Calculated properties

With r²SCAN, we obtain for AgZn2GaSe4 [#82] a cell volume per atom of 23.8 A^3/atom.
With r²SCAN, we obtain for Sc3CoGa5 [#38] a cell volume per atom of 16.9 A^3/atom.
With r2SCAN+rVV10, we obtain for α-Bi2O3 a cell volume per atom of 16.3 A^3/atom. In experiments on Bi2O3 (P21/c), the volume is 16.51 Å³/atom (diffraction).
With r²SCAN, we obtain for Ba4UN4 [#12] a cell volume per atom of 26.7 A^3/atom.
Calculations on CaSnO3 [#140] with r²SCAN yield a cell volume per atom of 12.5 A^3/atom. As measured, CaSnO3 (Pm-3m) has a volume of 10.97 Å³/atom (diffraction).
Calculations on TlBa5I4 [#87] with r²SCAN yield a cell volume per atom of 45.0 A^3/atom.
Calculations on Hg2BeTe3 [#9] with r2SCAN+rVV10 yield a cell volume per atom of 29.9 A^3/atom.
With HSE, we obtain for AgIn2AsS2 [#119] a cell volume per atom of 26.0 A^3/atom.
Calculations on KV3O7 [#12] with r²SCAN yield a cell volume per atom of 12.9 A^3/atom.
Calculations on Bi17W3O34 [P1] with r2SCAN+U+rVV10 yield a cell volume per atom of 15.8 A^3/atom.
Calculations on BaCdGa4O8 [P-31m] with HSEsol yield a cell volume per atom of 13.1 A^3/atom.
Calculations on NiPd6Ga2 [#69] with r²SCAN yield a cell volume per atom of 14.2 A^3/atom.